Calculated properties

Q: What does r2SCAN with independent particles and r2SCAN's gap, at long wavelengths give for fluorite CdF2 in Fm-3m (on the r2SCAN structure)?
A: The optical refractive index is 1.64 and the birefringence is 0.000.
As measured, it has a refractive index of 1.56 (C1 (fluorite), at 589 nm).

Q: What does r2SCAN meta-GGA give for alpha-TiAu?
A: The cohesion energy is 4.50 eV atom⁻¹.

Q: What does rev-vdW-DF2 give for tetragonal V5Ge3 in I4/mcm, no. 140?
A: The local spin moment on V is 0.00 μB.

Task: estimate the DFT-LDA result for Ag4V2O7 in Pbca (remark: it relaxed far from the starting structure).
Answer: E_form -1.46 eV atom⁻¹

Task: estimate the r2SCANh result for c-Zr3N4.
Answer: average volume per atom 11.1 Å3/atom
Measurements on it find a volume of 10.94 Å³/atom (diffraction).

Task: estimate the LAK result for perovskite YTiO3.
Answer: unit-cell parameter a 5.760 Å, cell length b 7.662 Å and cell parameter along the c axis 5.361 Å
Measurements on it find a = 5.679 Å (293 K, diffraction, on the paper's own axes).

Task: estimate the AM05 result for Na2IrO3 in C2/m.
Answer: average volume per atom 11.4 Å3/atom

Q: What does revPBE+D3 give for trigonal BiTeI in P3m1, no. 156 (remark: without LO-TO splitting)?
A: The maximum zone-center phonon frequency (no LO-TO splitting) is 154 1/cm.
In the lab, it shows a highest zone-centre phonon of 150 cm⁻¹ (trigonal layered ambient-pressure phase, single crystal, polarised Raman spectroscopy).

Task: estimate the revPBE+D3 result for η′-Cu6Sn5.
Answer: K0 100 GPa
Experiment gives it a bulk modulus of 84.4 GPa (ultrasonic pulse-echo).

Q: What does DFT (PBEsol) give for trigonal Mn2ZnAs2 in P-3m1, no. 164 (remark: in its own antiferromagnetic order)?
A: The net spin moment is 0.00 μ_B/atom.

Q: What does vdW-DF3-opt2 give for orthorhombic BaAg2SnS4 in I222, no. 23?
A: The E_form is -0.82 eV atom⁻¹.

Q: What does HSE06 hybrid DFT give for ceria (CeO2) in Fm-3m, no. 225 (using the r²SCAN-relaxed structure) (remark: on the structure from r²SCAN)?
A: The electronic dielectric constant is 5.73.
Experiment gives CeO2 (Fm-3m) an electronic permittivity of 5.31 (single crystal, transmissivity and reflectivity).

Task: estimate the DFT (PBEsol) result for cubic NdB6 in Pm-3m, no. 221.
Answer: unit-cell parameter a 4.111 Å
Experiment gives it a = 4.126 Å (CaB6 type, single crystal, X-ray diffraction).

Task: estimate the r2SCAN+D3 result for CdSb in Pbca.
Answer: elastic modulus C33 78.5 GPa, elastic modulus C44 14.5 GPa and elastic modulus C66 24.2 GPa

Task: estimate the HSE06+D3 result for skutterudite CoSb3.
Answer: isotropic modulus of rigidity 76.0 GPa, polycrystalline elastic modulus E 185 GPa, orientation-averaged Poisson's ratio 0.214, elastic modulus C11 237 GPa, elastic modulus C12 43.2 GPa and elastic modulus C13 43.2 GPa
Experimentally, it has a shear modulus of 61 GPa (skutterudite, 298 K, 99% dense), a Young's modulus of 136 GPa (skutterudite, 298 K, 99% dense) and a Poisson's ratio of 0.2 (skutterudite, 298 K, 99% dense).

Task: estimate the r2SCANh result for dhcp La.
Answer: K0 24 GPa
Experimentally, La (P63/mmc) has a bulk modulus of 24.8 GPa.

Task: estimate the PBE+D3 result for hexagonal K3SmGa3B12S12I in P6322, no. 182.
Answer: unit-cell parameter a 12.794 Å and cell parameter along the c axis 9.262 Å
Measurements on it find a = 12.921, c = 9.318 Å (293 K, diffraction).

Task: estimate the DFT-LDA result for skutterudite CeRu4Sb12.
Answer: calculated electronic band gap 0.20 eV
When it is measured, the optical gap is 0.05 eV (filled skutterudite, zero gap from resistivity, optical).

Task: estimate the r2SCAN+rVV10 with independent particles and G0W0's gap, where absorption reaches 1 per μm result for alpha-CsCl in Pm-3m (on the r2SCAN+rVV10 structure).
Answer: calculated optical (excitonic) gap 8.42 eV
When CsCl (Pm-3m) is measured, the band gap is 8.2 eV.

Q: What does BLYP give for langasite-type Sr3Ga3TaSi2O14?
A: The static dielectric constant ε0 is 15.0.
When it is measured, the static permittivity is 13.1 (Ca3Ga2Ge4O14 type, single crystal, in the basal plane).

Q: What does r2SCAN+rVV10 give for tetragonal Tl2Ba2CaCu2O8 in I4/mmm, no. 139?
A: The compressional wave velocity vp is 4.75 km s⁻¹, the transverse speed of sound is 2.64 km s⁻¹ and the ΘD is 357 K.
Experiment gives it a Debye temperature of 250 K (calorimetric, low-temperature limit, approximate).

Q: What does r2SCANh give for tetragonal LaOCl in P4/nmm?
A: The calculated electronic band gap is 5.48 eV.

Task: estimate the r2SCAN+D3 result for chalcopyrite CdSiP2.
Answer: isotropic modulus of rigidity 42.7 GPa, polycrystalline elastic modulus E 110 GPa, orientation-averaged Poisson's ratio 0.287, elastic modulus C11 130 GPa, elastic modulus C12 61.8 GPa and elastic modulus C13 69.9 GPa

Q: What does r2SCAN+rVV10 give for orthorhombic BiMn2O5 in Pbam, no. 55?
A: The K0 is 157 GPa.
When it is measured, the bulk modulus is 138 GPa (synchrotron powder XRD in diamond anvil cell).

Task: estimate the r2SCAN0 result for rock-salt SrSe.
Answer: K0 46 GPa
In experiments on SrSe (Fm-3m), the bulk modulus is 43 GPa (rock-salt).

Q: What does r2SCAN+D4 give for alpha-VIr in Cmmm?
A: The average volume per atom is 13.5 Å3/atom.
When it is measured, the volume is 13.67 Å³/atom (diffraction).

Q: What does BEEF-vdW give for cubic perovskite RbCaF3?
A: The isotropic modulus of rigidity is 26.4 GPa, the polycrystalline elastic modulus E is 66.1 GPa, the orientation-averaged Poisson's ratio is 0.253, the elastic modulus C11 is 91.8 GPa, the elastic modulus C12 is 21.0 GPa and the elastic modulus C13 is 21.0 GPa.
Experiment gives it a shear modulus of 27.28 GPa (perovskite, 298 K, Hill average of measured single-crystal constants, ultrasonic pulse) and a Poisson's ratio of 0.27 (perovskite, 298 K, Hill average of measured single-crystal constants, ultrasonic pulse).

Q: What does r2SCAN0 give for orthorhombic CsGdZnTe3 in Cmcm, no. 63 (after r2SCAN+rVV10 structural relaxation)?
A: The calculated min. direct gap is 3.03 eV.
As measured, it has an optical gap of 2.13 eV (at an unstated temperature, by optical absorption, on a single crystal).

Q: What does r2SCAN+rVV10 give for chalcopyrite AgGaSe2?
A: The isotropic modulus of rigidity is 14.9 GPa, the polycrystalline elastic modulus E is 41.3 GPa, the orientation-averaged Poisson's ratio is 0.386, the elastic modulus C11 is 78.9 GPa, the elastic modulus C12 is 52.4 GPa and the elastic modulus C13 is 53.0 GPa.
As measured, AgGaSe2 (I-42d) has a C11 of 80.1 GPa (inelastic neutron scattering), a C12 of 51.6 GPa (inelastic neutron scattering) and a C13 of 52.6 GPa (inelastic neutron scattering).

Task: estimate the HSEsol result for orthorhombic I.
Answer: calculated min. direct gap 1.99 eV
When it is measured, the band gap is 1.3 eV.

Task: estimate the r2SCANh result for orthorhombic YTe3 in Cmcm, no. 63.
Answer: E_form -1.08 eV atom⁻¹

Q: What does AM05 give for zinc-blende CuI?
A: The isotropic modulus of rigidity is 17.5 GPa, the polycrystalline elastic modulus E is 46.4 GPa, the orientation-averaged Poisson's ratio is 0.329, the elastic modulus C11 is 58.6 GPa, the elastic modulus C12 is 38.4 GPa and the elastic modulus C13 is 38.4 GPa.
Experimentally, CuI (F-43m) has a C11 of 45.1 GPa (sphalerite) and a C12 of 30.7 GPa (sphalerite).